Calculated properties

| Compound | Symmetry | Method | Volume [Å³ per atom] | expt. |
|---|---|---|---|---|
| hexagonal CdTe | P6$_2$22 | PET-OMAD-S (machine-learned potential) | 30 | CdTe (F-43m): volume 34.01 Å³/atom (diffraction) |
| cubic ordered Ga$_{0.75}$In$_{0.25}$N | P$\bar{4}$3m | GFN1-xTB (tight binding) | 14 | - |